2H-GaAs, -1.6% [1-100] uniaxial strain | Tersoff (force field) | V/N: 22 Å3/atom; vs expt.: unstrained GaAs (F-43m): volume 22.59 Å³/atom (diffraction)
Ag3Sb (Pmm2, No. 25), +1.6% [100] uniaxial strain | DFT-LDA | V/N: 18 Å3/atom; vs expt.: unstrained Ag3Sb (Pmm2): volume 18.69 Å³/atom (diffraction)